DFT results

optB88-vdW predicts that Pb<sub>2</sub>C (space group #119) has an E<sub>form</sub> of 1.1 eV per atom.
HSE06+D3(BJ) gives Hf2SnS3Se3 (space group P3m1) a theoretical direct gap E<sub>g</sub>,dir of 2.015 eV.
DFT (PBEsol) predicts that InRuMg<sub>2</sub> (space group #194) has a mean atomic volume of 19 Å³ per atom.
DFT (PBEsol) gives HfBaLi<sub>2</sub>O<sub>4</sub> (space group #121) a Debye temperature (elastic) of 308.2 K.
DFT (PBEsol) predicts that lead telluride (PbTe) (space group #136) (lattice parameters set to HgTe values) has a softest optical mode frequency at q = 0 (negative if unstable) of -54.64 cm-1.
PET-OMat-S (machine-learned potential) gives MnFe2Ge3 (space group Cmmm) an E<sub>form</sub> of -0.2 eV per atom.
mBJ gives Li2AgPO4 (space group I-42m) an electron effective mass m* of 0.57 m₀.
DFT (PBEsol) predicts that Pb<sub>16</sub>Sr<sub>5</sub>Ba<sub>3</sub> (space group #6) has a volumetric mass density of 8.590 g/cc, a mean NN distance of 3.236 angstrom, a lattice constant a of 9.416 angstrom, a cell parameter along the b axis of 7.176 angstrom, a c-axis lattice parameter of 11.92 angstrom and a lattice angle β of the conventional cell of 90.59 deg.
DFT (r2SCAN) gives Ni<sub>2</sub>Pt<sub>2</sub>Cr (space group #12) (remark: not the ground state) a mean atomic volume of 13 Å³ per atom.
DFT (r2SCAN) gives AlGaZn<sub>3</sub>Se<sub>6</sub> (space group #160) a volumetric mass density of 5.074 g/cc, a mean NN distance of 2.437 angstrom, a lattice constant a of 3.902 angstrom, a c-axis lattice parameter of 57.09 angstrom and an average distance from the Se site to the atoms in its nearest-neighbour shell of 2.538 angstrom.
hybrid DFT (HSE06) gives Ni<sub>6</sub>BSn<sub>2</sub> (space group #225) a bulk modulus B of 179 GPa.
hybrid DFT (HSE06) predicts that YLi<sub>2</sub>NaP<sub>2</sub> (space group #164) has an electron effective mass m* of 0.44 m₀.
N12 predicts that GaIn<sub>5</sub>P<sub>4</sub>Sb<sub>2</sub> (space group #21) has an E<sub>form</sub> of -0.1 eV per atom.
DD-RSH-CAM gives Ga<sub>2</sub>InP<sub>3</sub> (space group #119) (biaxially strained by -2.4% in the (001) plane) a theoretical direct gap E<sub>g</sub>,dir of 2.111 eV.
DFT (PBEsol) gives cesium silver bismuth bromide double perovskite (P = 2 GPa) a mean atomic volume of 33 Å³ per atom.
DFT (r2SCAN) gives zinc germanate (Zn<sub>2</sub>GeO<sub>4</sub>) (space group #121) an E<sub>form</sub> of -1.7 eV per atom.
PET-OMAD-S (machine-learned potential) predicts that InRbO<sub>2</sub> (space group #166) has a C<sub>44</sub> of 38.12 GPa, a polycrystalline Poisson's ratio ν (Hill average) of 0.278, a longitudinal wave velocity of the polycrystalline aggregate of 4.981 km s⁻¹, a v<sub>t</sub> (polycrystal) of 2.763 km s⁻¹ and a Debye temperature (elastic) of 368.4 K.
DFT (r2SCAN) gives PbZn3TeSe3 (space group Pm) a theoretical direct gap E<sub>g</sub>,dir of 1.913 eV.
HSE06+D3(BJ) gives Sn<sub>2</sub>ZrSe<sub>6</sub> (space group #148) a softest optical mode frequency at q = 0 (negative if unstable) of 14.62 cm-1.
hybrid DFT (HSE06) predicts that VMo<sub>3</sub>Si<sub>4</sub> (space group #47) has a theoretical band gap E<sub>g</sub> of 0.0 eV.
hybrid DFT (HSE06) gives Ga2CO (space group R-3m) (remark: without LO-TO splitting) a highest phonon wavenumber at q = 0 (without LO–TO splitting) of 660 cm-1.
DFT (r2SCAN) gives Mg2VO4 (space group C2/m) a Debye temperature (elastic) of 557.1 K.
DFT (PBEsol) predicts that VCa<sub>3</sub>O<sub>4</sub> (space group #13) (remark: without LO-TO splitting) has a highest phonon wavenumber at q = 0 (without LO–TO splitting) of 496 cm-1.
DFT (PBEsol) predicts that L12 Ni<sub>3</sub>Mn (space group #221) (-2% uniaxial deformation along [001]) has a density of states N(E) averaged over approximately E<sub>F</sub> ± 0.2 eV of 1.144 states/eV per atom, an average v<sub>F</sub> of 2.367 10⁵ m/s, a spin polarisation of the electronic states near the Fermi level of 14.39 %, a maximum spin magnetic moment on a single atom of 3.034 Bohr magnetons, a strain energy per atom of 2.353 meV/atom and a uniaxial stress (+ tensile, − compressive) of -3.409 GPa. Experimentally, unstrained Ni3Mn (Pm-3m) has an ordered moment of 3.18 μB (for Mn, ordered alloy, average Mn moment).
MACE-MPA-0 (machine-learned potential) gives V<sub>2</sub>Rb<sub>2</sub>Br<sub>3</sub>Cl<sub>3</sub> (space group #6) (remark: not the ground state) an E<sub>form</sub> of -1.5 eV per atom.
DFT (r2SCAN) gives silver indium telluride (AgInTe<sub>2</sub>) (space group #156) a mean atomic volume of 34 Å³ per atom. As measured, AgInTe2 (I-42d) has a volume of 33.02 Å³/atom (diffraction).
rVV10 predicts that Sb<sub>2</sub>Te<sub>5</sub> (space group #12) has a bulk modulus B of 16 GPa.
DFT (r2SCAN) predicts that In<sub>3</sub>CuSc<sub>3</sub>Si<sub>2</sub> (space group #189) has a lattice constant a of 7.077 angstrom, a c-axis lattice parameter of 3.977 angstrom, a volumetric mass density of 5.765 g/cc and a mean NN distance of 2.738 angstrom.
PET-OMat-S (machine-learned potential) predicts that sodium gallate (NaGaO<sub>2</sub>) (space group #122) (biaxially strained by -3% in the (100) plane) has a mean atomic volume of 13 Å³ per atom. Experiment gives unstrained NaGaO2 (Pna21) a volume of 13.12 Å³/atom (diffraction).
optB86b-vdW predicts that herzenbergite (tin monosulfide) has a theoretical band gap E<sub>g</sub> of 1.0 eV. Experiment gives SnS (Pnma) a band gap of 1.11 eV (orthorhombic, single crystal, 77 K, indirect, optical absorption).
hybrid DFT (HSE06) gives tetragonal silicon disulfide (space group #122) a theoretical band gap E<sub>g</sub> of 4.2 eV.
DFT-LDA gives HgCu<sub>2</sub>SiS<sub>4</sub> (space group #121) a hole eff. mass (directional harmonic avg.) of 0.344 m₀, a modulus of rigidity (Hill average) of 32.19 GPa, an aggregate Young's modulus Y (VRH) of 86.71 GPa, a C<sub>11</sub> of 123.2 GPa and a C<sub>12</sub> of 84.37 GPa.